DFT results

In$_5$AlP$_6$ [P3m1, no. 156] by PET-MAD-S 1.6 (machine-learned potential) → bulk modulus B 67 GPa
rock-salt InN by DFT (PBE) → bulk modulus B 161 GPa; vs lab value: bulk modulus 170 GPa
ordered LaSe$_{0.75}$S$_{0.25}$ [Pm$\bar{3}$m, no. 221] by PET-OMat-S (machine-learned potential) → bulk modulus B 67 GPa
MgB$_2$TiO$_6$ [R$\bar{3}$, no. 148] by MACE-MPA-0 (machine-learned potential) → bulk modulus B 148 GPa
PbRu$_3$O$_8$ [Cmmm, no. 65] by GFN1-xTB (tight binding) → bulk modulus B 84 GPa
Pt$_2$Pd$_3$Ge$_2$Sn$_3$ [P3m1, no. 156] by PET-OMat-S (machine-learned potential) → bulk modulus B 81 GPa
L12-ordered CuAu$_3$ by RPBE → bulk modulus B 119 GPa
galena (PbS) [Fm$\bar{3}$m, no. 225], input structure in space group R3m by DFT (PBEsol) → bulk modulus B 60 GPa; vs lab value: bulk modulus 62.8 GPa (rocksalt (B1))
CuAu-ordered Ga2AsSb [P-4m2] by DFT (PBEsol) → bulk modulus B 59 GPa
ordered Ta$_{0.5}$Nb$_{0.5}$O$_2$ [Cmmm, no. 65] by SevenNet-0 (machine-learned potential) → bulk modulus B 215 GPa
SrSc2B2O7 [R32] by MACE-MPA-0+D3(BJ) (machine-learned potential) → bulk modulus B 73 GPa
beta-La by r2SCAN meta-GGA → bulk modulus B 22 GPa; vs lab value: bulk modulus 24.8 GPa (fcc)
wurtzite InSb [P63mc] by PW91 → bulk modulus B 37 GPa; vs lab value: InSb (zincblende, F-43m): bulk modulus 47 GPa
Sn$_3$N$_4$ [P31c, no. 159] by PET-OMat-S+D3(BJ) (machine-learned potential) → bulk modulus B 100 GPa; vs lab value: Sn3N4 (γ, spinel, Fd-3m): bulk modulus 149 GPa (equation of state)
Mn$_2$PtPd [Pmmm, no. 47] by PET-OMat-S (machine-learned potential) (remark: doubtful: it relaxed to a cell whose proportions differ from the given one's by over 8%) → bulk modulus B 121 GPa
Ge by MACE-MPA-0 (machine-learned potential) → bulk modulus B 73 GPa; vs lab value: bulk modulus 77 GPa (diamond cubic)